compound	symmetry	system	lab value	functional	remark	result
Mo$_{2}$WC$_{3}$	P$\bar{6}$m2	-	-	GGA-PBEsol	-	unit-cell edge length a 2.894 Å; lattice parameter c 8.441 Å
cubic perovskite SnCaO$_{3}$	-	-	SnCaO3 (Pnma): shear modulus = 88 GPa (powder, ultrasonic interferometry)	rigid-ion Morse (force field)	-	G$_{H}$ 94.03 GPa; VRH Young's modulus 235.7 GPa; C11 315.3 GPa; C12 81.21 GPa; C44 81.20 GPa; ν (Hill average) 0.253
GeSi5	Imm2	neutral Si interstitial, 30-atom cell, Si-rich	-	GGA-PBE	doubtful: it includes the strain energy of another functional's geometry	defect formation enthalpy ΔH$_{f}$ 4.00 eV
Pt$_{2}$Mo	Immm	-	-	GGA-PBE	-	electronic density of states near the Fermi level (within about 0.2 eV) 0.648 states/eV per atom; average band velocity magnitude at E$_{F}$ 5.051 10⁵ m/s
ScSbSe$_{2}$Te	R3m	two-dimensional (2D) nanosheet, number of layers: 3	-	PBE+D3(BJ)	-	cleaving energy 0.80 J/m2
Zn$_{2}$HgCdCl$_{8}$	-	two-dimensional (2D) nanosheet	-	GGA-PBEsol	doubtful: it includes the strain energy of another functional's geometry	mixing energy relative to isostructural CdZnCl$_{4}$ and HgZnCl$_{4}$ sheets 0.641 meV/atom
Ge$_{5}$SiP$_{6}$	Cm	two-dimensional (2D) nanosheet, number of layers: 2	-	DFT-LDA	-	calculated VBM–CBM gap 0.72 eV
HfTaNbC3	P3m1	neutral Hf vacancy, 24-atom cell	-	r²SCAN	-	mean outward NN displacement Δr around the defect 0.070 Å; largest host-atom relaxation distance 0.103 Å
Ga$_{3}$In$_{3}$P$_{2}$Sb$_{4}$	Cm	-	-	MACE-MPA-0+D3(BJ) (machine-learned potential)	-	heat of formation -0.11 eV per atom
MoWSi$_{4}$(100) slab	C2/m	7.8 Å slab	-	PET-MAD-S 1.6 (machine-learned potential)	-	E$_{surf}$ 2.13 J/m2
chalcopyrite GaAgSe$_{2}$(110) slab	-	4.2 Å slab	-	GGA-PBEsol	-	CBM depth below vacuum 3.81 eV
TaP	I4$_{1}$md	-	-	PET-OMAD-S (machine-learned potential)	-	cell volume per atom 15.4 Å3/atom
trigonal Se	P3121	As substituting for Se, 1 in 27	undoped Se (P3121): band gap = 1.74 eV	PBE+D3	-	calculated widest gap in the density of states around E$_{F}$ 0.346 eV; calculated ε(lowest unoccupied) − ε(highest occupied) 0.000 eV
SnCa$_{2}$O$_{4}$(100) slab	Pbam	8.6 Å slab	-	GGA-PBEsol	-	nearest-neighbor distance averaged over all atoms 2.125 Å; vertical distance between the film's topmost and bottommost nuclei 8.096 Å; min. internuclear distance 1.985 Å
W$_{2}$SSe$_{3}$	P3m1	vanadium-on-tungsten substitution (next to 3 S and 3 Se), 1 out of 8	-	r²SCAN+D3(BJ)	-	energy of substitution -0.38 eV
WMo$_{3}$S$_{8}$	Imm2	-	-	r²SCAN	-	calculated widest gap in the density of states around E$_{F}$ 1.012 eV; calculated ε(lowest unoccupied) − ε(highest occupied) 1.012 eV
MgZnSe2	P63mc	-	-	GGA-PBEsol	-	electron effective mass m* 0.13 m_e
TiHf$_{3}$Se$_{8}$	-	two-dimensional (2D) nanosheet	-	GGA-PBE	-	CBM depth below vacuum 5.23 eV
Co2NiSi6	P-3m1	Mn substituting for Co, 12.5% Mn	-	r²SCAN	-	electronic density of states near the Fermi level (within about 0.4 eV) 0.240 states/eV per atom; spin polarisation of the electronic states near the Fermi level -8.81 %
hexagonal La2O3	P-3m1	neutral La interstitial, 30-atom cell	undoped La2O3 (P-3m1): band gap = 5.4 eV	GGA-PBE	doubtful: the moment doesn't fit the electron count, so bands are partly filled on this k-mesh	calculated widest gap in the density of states around E$_{F}$ 3.032 eV; calculated ε(lowest unoccupied) − ε(highest occupied) 0.000 eV
Cr(001) slab	Im$\bar{3}$m	9.9 Å slab	-	GGA-PBEsol	doubtful	nearest-neighbor distance averaged over all atoms 2.383 Å; vertical distance between the film's topmost and bottommost nuclei 8.175 Å; min. internuclear distance 2.348 Å
L12 Al$_{3}$Sc(111) slab	-	7.1 Å slab	-	WC	-	electronic density of states near the Fermi level (within about 0.2 eV) 0.569 states/eV per atom
InAlO$_{3}$	P6$_{3}$/mmc	titanium-on-aluminum substitution, 1 out of 8	-	HSE	doubtful	total spin magnetic moment of the cell 0.500 μ_B; maximum spin magnetic moment on a single atom 0.344 μ_B
Sn$_{4}$Pd(001) slab	Ccce	6.4 Å slab	-	r²SCAN	doubtful: it includes the strain energy of another functional's geometry	E$_{surf}$ 0.63 J/m2
Cd5HgS3Te3	P3m1	-	-	r²SCAN	-	calculated widest gap in the density of states around E$_{F}$ 0.239 eV; calculated ε(lowest unoccupied) − ε(highest occupied) 0.026 eV
EuS	Fm$\bar{3}$m	-	volume = 26.58 Å³/atom (diffraction)	MACE-MPA-0 (machine-learned potential)	-	cell volume per atom 25.1 Å3/atom
Ti$_{3}$WC$_{4}$	R$\bar{3}$m	neutral carbon vacancy defect (next to 3 Ti and 3 W), 32-atom supercell	-	GGA-PBEsol	-	mean outward NN displacement Δr around the defect 0.056 Å; largest host-atom relaxation distance 0.062 Å
Si-I	-	-	-	optB88-vdW	-	Γ-point frequency of the computational cell's topmost phonon branch 507.7 1/cm
rock-salt HfN(001) slab	-	4.5 Å slab	-	r²SCAN+D3(BJ)-ATM	-	electronic density of states near the Fermi level (within about 0.2 eV) 0.450 states/eV per atom
BiNbLi$_{2}$O$_{6}$	R$\bar{3}$	-	-	GGA-PBEsol	-	cell volume per atom 11.2 Å3/atom
Al$_{2}$SrSi$_{2}$	P$\bar{3}$m1	gallium-on-aluminum substitution, 1 out of 12	-	GGA-PBEsol	-	energy of substitution 0.16 eV
BeNaAs(11$\bar{2}$0) slab	P6$_{3}$/mmc	9.6 Å slab	-	r²SCAN	-	calculated VBM–CBM gap 1.94 eV